Simulation summary

PBEsol gives rhombohedral SnSi7 (tin silicide) [R3] (under 4.5 GPa) a cell length a of 9.485 Å, a unit-cell parameter c of 5.616 Å, a crystallographic density Dx of 3.589 g/cm3, an average nearest-neighbor distance of 2.355 Å, a smallest first-neighbour distance of silicon of 2.310 Å and a d_max from Si to its first coordination shell of 2.771 Å.
PBEsol gives AgV2Sb3 [P-4m2] (on the lattice of AgHf2Sb3) a maximum atom-resolved spin moment of 1.228 μB.
PBE gives tetragonal NaMnBi intermetallic [P4/nmm] ((110) in-plane biaxial strain of +1.5%) a total magnetic moment per atom of 0.00 μB per atom.
MACE-MPA-0 (machine-learned potential) predicts that rhombohedral GaInPSb [R3m] (under 3 GPa) has a bulk modulus K of 70 GPa.
LDA gives orthorhombic WMoO6 (tungsten molybdenum oxide) [Imma] a calculated lowest direct band-gap energy E_dir of 0.173 eV.
WC predicts that cubic zirconium mononitride [Fm-3m] (lattice fixed to that of TiN) has a near-Fermi-level density of states (DOS, window half-width ≈ 0.2 eV) of 0.253 states/eV per atom and an average electron speed at the Fermi level of 12.35 10⁵ m/s.
LDA+SOC gives zinc-blende SiSn (remark: doubtful: it includes the strain energy of another functional's geometry) an E_f of 0.15 eV per atom.
EAM (force field) predicts that orthorhombic CoAg intermetallic [Cmmm] has a cell volume per atom of 14.3 Å3/atom.
PBEsol gives orthorhombic vanadium monoselenide [Cmcm] (remark: doubtful: the gap is so narrow that the bands may be inverted) a hole conductivity effective mass (directional harmonic mean) of 0.349 m_e.
r²SCAN predicts that trigonal Ga3Al5As8 (gallium aluminum arsenide) [P3m1] (ordering with P3m1 symmetry, 38% of pairs unlike) has a cell volume per atom of 22.8 Å3/atom.
LDA predicts that YSc2N3 [P-3m1] has a lowest Γ-point phonon frequency excluding acoustic modes (imaginary reported as negative) of 158.1 cm^-1.
PBEsol predicts that orthorhombic TiMoCo2Si2 (titanium molybdenum cobalt silicide) [Pmc2_1] has an E_f of -0.75 eV per atom.
PBEsol predicts that orthorhombic Ge2Si3Sn [Imm2] (-0.8% uniaxial strain parallel to [100]) has a strain energy of 0.616 meV atom⁻¹ and a uniaxial stress σ (positive in tension) of -1.019 GPa.
PBEsol gives ScGaP2O8 [P-4] (+1% biaxial strain in the (001) plane) an effective mass of electrons of 0.71 m_e.
MS2 gives a sheet of FeCl2 an E_f of -0.86 eV per atom.
PBEsol gives cubic SrTiO3 [Pm-3m] (remark: doubtful) a lowest Γ-point phonon frequency excluding acoustic modes (imaginary reported as negative) of -74.46 cm^-1.
PBE predicts that orthorhombic CrTaSe4 (chromium tantalum selenide) [Cmmm] has a total magnetic moment per atom of 0.46 μB per atom.
PBE predicts that L21 AgAuZn2 has a near-Fermi-level density of states (DOS, window half-width ≈ 0.2 eV) of 0.244 states/eV per atom, an average electron speed at the Fermi level of 14.11 10⁵ m/s, a GH of 21.57 GPa, a VRH Young's modulus of 60.61 GPa, a single-crystal elastic constant C11 of 112.3 GPa and a single-crystal elastic constant C12 of 102.9 GPa.
rigid-ion Morse (force field) predicts that orthorhombic Ge2O6Ti [C222] (under 7.5 GPa) has a cell volume per atom of 16.7 Å3/atom.
EAM (force field) gives Fe3Co8Pd [P2/m] a lowest Γ-point phonon frequency excluding acoustic modes (imaginary reported as negative) of 67.73 cm^-1.
PBE gives monoclinic InGa3O6 (indium gallium oxide) [Cm] (-1% uniaxial strain parallel to [001]) a d_max from In to its first coordination shell of 2.061 Å and an average transverse strain of 0.467 %.
PBE+D3(BJ) predicts that AuHO [Aem2] (-0.8% biaxial strain in the (100) plane) (remark: doubtful) has a cell length a of 4.127 Å, a lattice parameter b of 6.457 Å and a relative change in the (100) interplanar spacing of 0.746 %.
PBE gives trigonal CoSnN2 (cobalt tin nitride) [P3m1] a cell volume per atom of 13.0 Å3/atom.
r²SCAN gives zinc-blende ZnS a cell volume per atom of 19.5 Å3/atom. In experiments on ZnS (F-43m), the volume is 20.51 Å³/atom (diffraction).
PET-OMat-S (machine-learned potential) gives hexagonal close-packed rhenium ((11-20) in-plane biaxial strain of +1%) a strain energy of 5.160 meV atom⁻¹ and an average in-plane stress (tensile positive) of 5.424 GPa.
revPBE gives cubic HfFe2 intermetallic [Fd-3m] a near-Fermi-level density of states (DOS, window half-width ≈ 0.2 eV) of 0.643 states/eV per atom, an electron spin polarization in an energy window around EF of -0.07 % and a maximum atom-resolved spin moment of 2.010 μB.
LDA gives monoclinic Al3As8B5 [Cm] ((010) in-plane biaxial strain of +2%) a near-Fermi-level density of states (DOS, window half-width ≈ 0.4 eV) of 0.155 states/eV per atom, a strain energy of 7.131 meV atom⁻¹ and an average in-plane stress (tensile positive) of 3.375 GPa.
PET-MAD-S 1.6 (machine-learned potential) gives K4Cl3Br [R-3m] (+1% biaxial strain in the (0001) plane) a cell volume per atom of 32.6 Å3/atom.
GFN1-xTB (tight binding) gives Ge3Si [R3m] (+1.2% biaxial strain in the (11-20) plane) a lowest Γ-point phonon frequency excluding acoustic modes (imaginary reported as negative) of 59.50 cm^-1.
rev-vdW-DF2 gives PtPdSe4 [P21/c] (+2% biaxial strain in the (001) plane) a cell length a of 5.904 Å, a lattice parameter b of 6.042 Å, a unit-cell parameter c of 7.241 Å, a crystallographic density Dx of 7.938 g/cm3, an average nearest-neighbor distance of 2.468 Å and a smallest first-neighbour distance of selenium of 2.453 Å.
r²SCAN predicts that monoclinic AsGaInP [Pm] ((100) in-plane biaxial strain of -1.5%) has a calculated lowest direct band-gap energy E_dir of 0.758 eV.
MACE-MPA-0 (machine-learned potential) gives Ca2TiGeO6 [R3] an E_f of -2.82 eV per atom.